- BInP<sub>2</sub> (R3m, no. 160): rev-vdW-DF2 electronic density of states near the Fermi level (within about 0.2 eV) 0.054 states/eV per atom
- PtS<sub>2</sub>Se<sub>2</sub>Sn (P2/m, no. 10), 2D sheet, thickness 1 layer: PET-OMAD-S+D3(BJ) (machine-learned potential) cleavage energy E<sub>cl</sub> 0.68 J/m²
- PtPdZn2 (Cmcm), (001) surface, 6.1 Å film: PBE (remark: doubtful: it includes the strain energy of another functional's geometry) surface formation energy 1.29 J/m²
- Mo2SeTe3 (P3m1), Br substituting for Se, 1 in 4: PBE+D3(BJ) (remark: doubtful) net spin magnetization integrated over the cell 0.275 μ_B, maximum spin magnetic moment on a single atom 0.073 μ_B
- InN<sub>4</sub>Sc<sub>2</sub>Y (I-4m2, no. 119), titanium-on-scandium substitution (TiSc) (site 2 of 2), 12.5% Ti-doped: PBEsol unit-cell edge length a 4.610 Å, lattice constant c 9.183 Å, ⟨d<sub>NN</sub>⟩ (dopant site, 6-fold coordination) 2.201 Å, ΔV<sub>atom</sub>/V<sub>atom</sub> -1.195 %
- FeOCl-type INZr, 2D sheet, 2-layer: PBE0@PBE IP 6.79 eV
- WGeSi (C2/m), In substituting for Ge, 1 in 12: PBEsol ΔE<sub>sub</sub> 1.31 eV
- CoMo<sub>2</sub> (101) surface (I4/mcm, no. 140), 5.5 Å thick layer: PET-OMat-S (machine-learned potential) surface formation energy 2.88 J/m²
- Cd<sub>3</sub>Te<sub>4</sub>Zn (P-43m, no. 215): PET-OMat-S (machine-learned potential) θ<sub>D</sub>^el 169.5 K
- SiSn (P3m1, no. 156), bismuth-on-tin substitution (BiSn) (next to 4 Sn), substituted fraction x = 1/12: SCAN electronic density of states near the Fermi level (within about 0.4 eV) 0.217 states/eV per atom
- NiRuSi<sub>4</sub> (101) surface (P4/mmm, no. 123), 6.4 Å thick layer: r2SCAN work function 5.13 eV
- Al<sub>3</sub>AsGaP<sub>3</sub> (Pmm2, no. 25), mercury-on-gallium substitution (HgGa), substituted fraction x = 1/4: PBE unit-cell edge length a 3.958 Å, cell parameter along the b axis 3.926 Å, lattice constant c 11.21 Å, ⟨d<sub>NN</sub>⟩ (dopant site, 4-fold coordination) 2.550 Å, ΔV<sub>atom</sub>/V<sub>atom</sub> 1.262 %
- AlGaO3 (R3c): LDA mean atomic volume 8.9 Å3/atom
- In2GaAlAs2P2 (P1), Zn substituting for In (site 1 of 4), 1 in 8: PBEsol unit-cell edge length a 4.022 Å, cell parameter along the b axis 7.056 Å, lattice constant c 14.09 Å, ⟨d<sub>NN</sub>⟩ (dopant site, 4-fold coordination) 2.392 Å, ΔV<sub>atom</sub>/V<sub>atom</sub> -1.807 %
- HfTiSi4 (F222), neutral Hf vacancy, 36-atom cell, from the pure elements: PBEsol formation enthalpy 3.94 eV
- Si<sub>2</sub>Ta (P3<sub>2</sub>12, no. 153): PBE electronic density of states near the Fermi level (within about 0.4 eV) 0.306 states/eV per atom
- Ge<sub>3</sub>Pb (Cmcm, no. 63): rSCAN (remark: doubtful: it includes the strain energy of another functional's geometry) formation enthalpy 0.14 eV per atom
- BN (P-6m2, no. 187), 2D sheet, 2-layer: HSE06@PBE calculated electronic band gap 5.72 eV; vs measured: BN (P-6m2): optical gap = 6.1 eV (film, 1 layer, 10 K, deep-UV reflectance and photoluminescence)
- Al<sub>5</sub>AsSb<sub>4</sub> (Cm, no. 8): PBEsol mean atomic volume 27.8 Å3/atom
- Hf3C2N (I4/mmm), (001) surface, 20.6 Å film: r2SCAN electronic density of states near the Fermi level (within about 0.2 eV) 0.162 states/eV per atom
- AlB2-type HfB2 (P6/mmm), V substituting for Hf, 1 in 8: r2SCAN ΔE<sub>sub</sub> 1.63 eV
- wurtzite AlAs (10-10) surface (P6<sub>3</sub>mc, no. 186), 7.0 Å thick layer: PBE+D3(BJ) EA 3.77 eV; vs measured: AlAs (zincblende, F-43m): electron affinity = 3.51 eV (298 K)
- HSi (P-3m1, no. 164), antimony-on-silicon substitution (SbSi), substituted fraction x = 1/18: mBJ calculated largest eigenvalue gap in the neighborhood of the Fermi level 2.255 eV, calculated highest occupied to lowest unoccupied eigenvalue gap 0.000 eV
- AuNaO<sub>2</sub> (100) surface (C2/m, no. 12), 6.0 Å thick layer: PBE+D4 IP 5.72 eV
- 3R-MoSe<sub>2</sub> (R3m, no. 160), 2D sheet, 3-layer: PBE+D3(BJ) (remark: doubtful) EA 4.07 eV
- As<sub>3</sub>Ga<sub>5</sub>Sb<sub>2</sub> (Cm, no. 8): MACE-MPA-0 (machine-learned potential) formation enthalpy -0.25 eV per atom
- HfNbS<sub>6</sub>Sn (P3m1, no. 156), neutral sulfur vacancy defect (VS) (site 1 of 6), 36 atoms/cell: optB88-vdW electronic density of states near the Fermi level (within about 0.4 eV) 0.269 states/eV per atom
- InN<sub>4</sub>Sc<sub>3</sub> (Pm-3m, no. 221), neutral scandium vacancy defect (VSc), 32 atoms/cell: r2SCAN (remark: doubtful: the moment doesn't fit the electron count, so bands are partly filled on this k-mesh) net spin magnetization integrated over the cell 2.112 μ_B, maximum spin magnetic moment on a single atom 0.212 μ_B
- Ca2SnO4 (Pbam), (010) surface, 9.7 Å film: LDA EA 2.65 eV
- cubic AlP, neutral aluminum vacancy defect (VAl), P-rich environment, 32 atoms per supercell: PET-OMat-S (machine-learned potential) formation enthalpy 4.05 eV
- K4CdAs2 (R-3m), Ba substituting for K (10-fold site), 1 in 16: r2SCAN unit-cell edge length a 5.786 Å, lattice constant c 27.79 Å, ⟨d<sub>NN</sub>⟩ (dopant site, 10-fold coordination) 3.766 Å, ΔV<sub>atom</sub>/V<sub>atom</sub> -0.267 %
- Fe2Ni (P-3m1), (10-11) surface, 5.9 Å film: PBE work function 4.66 eV